Computed values

| compound | space group | theory | calculated band gap [eV] | experimental value |
|---|---|---|---|---|
| VO2 | P-1, #2 | r²SCAN+U | 0.14 | band gap 0.6 eV (infrared micro-reflectance and micro-ellipsometry) |
| LiTlMg2Zn4S8 | Pmn2_1, #31 | hybrid DFT (HSE06) | 2.65 | - |
| BaSrZrNbO6 | P-3, #147 | DFT (r2SCAN) | 1.06 | - |
| Pb3BiIr4O14 | C2/m, #12 | DFT (r2SCAN) | 0.00 | - |